trigonal Sn2GeSeTe2 (space group P-3m1), (10-10) in-plane biaxial strain of -1% by DFT-LDA → atomic volume 27.2 A^3/atom
tetragonal BaSrTi2O6 (space group P4/mmm), external pressure of 3 GPa by PBEsol+U → electron effective mass m* 0.60 m₀
trigonal Cu2GaAlO4 (space group P-3m1) by GW (G0W0@PBEsol) → calculated direct band gap 3.524 eV
rhombohedral Cd2ScAl3O8 (space group R-3m) by MACE-MPA-0 (machine-learned potential) → G_H 64.57 GPa, isotropic Young's modulus in the Voigt–Reuss–Hill (VRH) scheme 170.7 GPa, elastic stiffness constant C11 252.1 GPa, elastic stiffness constant C12 101.4 GPa, elastic stiffness constant C13 99.68 GPa, elastic stiffness constant C33 342.4 GPa
trigonal Zn2SSe (space group P3m1) by PET-OMat-S+D3(BJ) (machine-learned potential) → atomic volume 21.1 A^3/atom
SiZr3O8 (space group Pmmm) by DFT (PBEsol) → formation energy from the elements -2.96 eV/atom
corundum-type Cr2O3, external pressure of 5 GPa by rev-vdW-DF2 → net magnetization 0.00 Bohr magnetons per atom
tetragonal Cu4O3 (space group I41/amd), (001) in-plane biaxial strain of +1.2% by DFT-LDA → strain component in the direction normal to (001) -1.321 %
W2Se3Te, sheet by PBE0@PBE → calculated band gap E_g 2.51 eV
orthorhombic SnSi2 (space group Imm2) by DFT (PBE) → atomic volume 25.1 A^3/atom
rhombohedral Ga6O (space group R-3m) by MACE-MPA-0 (machine-learned potential) → lowest q = 0 optical phonon frequency ν_opt (minus sign if imaginary) 63.56 cm-1
NiFe7B4 (space group Cmm2) by DFT (PBE) → average DOS within approximately ±0.4 eV of the Fermi level 0.787 states/eV per atom, spin polarization near the Fermi level -11.62 %, largest on-site spin moment 1.925 μ_B
rhombohedral Mo6Cr7 (space group R-3m) by MACE-MPA-0 (machine-learned potential) → bulk modulus B_0 193 GPa
rhombohedral CoPt2Cu2 (space group R3m) by PET-OMat-S (machine-learned potential) → G_H 75.56 GPa, isotropic Young's modulus in the Voigt–Reuss–Hill (VRH) scheme 199.9 GPa, elastic stiffness constant C11 332.2 GPa, elastic stiffness constant C12 134.3 GPa, elastic stiffness constant C13 115.9 GPa, elastic stiffness constant C33 301.1 GPa
hexagonal MoFeSn (space group P63/mmc), (0001) in-plane biaxial strain of -3% by WC → net magnetization 0.00 Bohr magnetons per atom
tetragonal PbSi2N4 (space group I-42d) by DFT (r2SCAN) → G_H 88.44 GPa, isotropic Young's modulus in the Voigt–Reuss–Hill (VRH) scheme 229.6 GPa, elastic stiffness constant C11 314.4 GPa, elastic stiffness constant C12 144.7 GPa, elastic stiffness constant C13 161.2 GPa
2H-SnS2 (space group P-3m1), -0.8% biaxial strain in the (0001) plane by DFT-LDA → electron effective mass m* 0.36 m₀
trigonal GeTa2C2Sn (space group P3m1) by PW91 → average DOS within approximately ±0.2 eV of the Fermi level 0.541 states/eV per atom
orthorhombic Cu3PSb (space group Pmm2) by DFT (PBE) (remark: without LO-TO splitting) → highest optical phonon frequency at Γ 342 cm-1
BaPbSn2O6 (space group I-42m), +3% biaxial strain in the (001) plane by DFT (PBE) → elastic strain energy 17.24 meV atom⁻¹, average in-plane stress (tensile positive) 6.379 GPa
WMo2S6, two-dimensional structure, biaxial strain ε_∥ = +1.6% by HSE06@PBE → ionization energy 6.02 eV
HfZr2CN2 (space group P3m1), at 4 GPa by DFT (PBE) → dilatation ΔV/V -1.567 %
cubic KCdCl3 (space group Pm-3m) by revPBE+D3(BJ) (remark: doubtful: it includes the strain energy of another functional's geometry) → formation energy from the elements -1.57 eV/atom [lab value: KCdCl3 (Pnma): formation enthalpy = -844.7 kJ/mol (298 K, quoted from Glushko's handbook)]
orthorhombic WNbGe2Si2 (space group Amm2) by PET-OMAD-S (machine-learned potential) → atomic volume 14.6 A^3/atom